How well do first-principles methods describe Ba2InRuO6 (P-3m1)?

Volume: calculated: r2SCAN 14.39 Å³/atom | experiment: 14.34 Å³/atom (diffraction)